DFT results

r²SCAN predicts that NaLiAg<sub>2</sub>I<sub>4</sub> (No. 119) has an energy of formation of -0.83 eV per atom.
Experiment gives MgPt (P213) a formation enthalpy of -157 kJ/mol, or -0.816 eV per atom (give or take 0.022, at 298 K, by solution calorimetry). r²SCAN gives MgPt (No. 123) (NSP calculation) an energy of formation of -0.91 eV per atom.
r²SCAN predicts that Pb2CdF6 (P-3m1) has an energy of formation of -2.52 eV per atom.
r²SCAN gives chromium ditelluride (No. 166) an energy of formation of -0.35 eV per atom.
r²SCAN predicts that Li<sub>5</sub>CoN<sub>2</sub> (No. 47) has an energy of formation of -0.38 eV per atom.
r2SCAN+rVV10 predicts that copper oxyselenite (No. 12) has an energy of formation of -0.74 eV per atom.
r2SCAN+rVV10 predicts that Ca2Ni5Ga (P-3m1) has an energy of formation of -0.18 eV per atom.
As measured, Ca2Si (Pnma) has a formation enthalpy of -168 kJ/mol (powder, 298 K, Knudsen effusion mass spectrometry and microbalance). r²SCAN gives orthorhombic dicalcium silicide (No. 62) an energy of formation of -0.55 eV per atom.
r²SCAN predicts that Li<sub>5</sub>Zr<sub>4</sub>N<sub>7</sub> (No. 160) has an energy of formation of -1.41 eV per atom.
r2SCAN+U+rVV10 gives NiMn<sub>2</sub>Cl<sub>6</sub> (No. 10) an energy of formation of -1.41 eV per atom.
HSE gives Cs2ThF6 (Fm-3m) an energy of formation of -3.59 eV per atom.
r²SCAN predicts that La3VAs5 (P63/mcm) has an energy of formation of -1.30 eV per atom.
r²SCAN predicts that GdAg6Ge2 (I4/mmm) has an energy of formation of -0.19 eV per atom.
r2SCAN+rVV10 gives Ca2FeRuB2 (P-4m2) an energy of formation of -0.24 eV per atom.
r2SCAN+rVV10 gives Na3GdF6 (P21/c) an energy of formation of -3.50 eV per atom.
r²SCAN predicts that BiGaTeO<sub>6</sub> (No. 149) has an energy of formation of -1.49 eV per atom.
HSEsol predicts that tetragonal thallium indium ditelluride (No. 140) has an energy of formation of -0.44 eV per atom.
r2SCAN+rVV10 predicts that YTeCl (P4/nmm) has an energy of formation of -2.11 eV per atom.
Measurements on CoBr2 (P-3m1) find a formation enthalpy of -55.5 kcal/mol (298 K). r2SCAN+U+rVV10 predicts that CdI2-type cobalt bromide has an energy of formation of -0.68 eV per atom.
r²SCAN predicts that BaSnMo<sub>2</sub>O<sub>6</sub> (No. 160) has an energy of formation of -2.10 eV per atom.
r²SCAN predicts that Be<sub>2</sub>ScF<sub>7</sub> (No. 71) has an energy of formation of -3.76 eV per atom.
r²SCAN gives TiNiAs (No. 189) (NSP calculation) an energy of formation of -0.79 eV per atom.
r²SCAN gives V<sub>4</sub>NiZnB<sub>4</sub> (No. 25) an energy of formation of -0.68 eV per atom.
In experiments on ZnSeO4·H2O (C2/c), the formation enthalpy is -993 kJ/mol for ZnSeO4(H2O). r2SCAN+rVV10 predicts that ZnSeO4·H2O (C2/c) has an energy of formation of -1.10 eV per atom.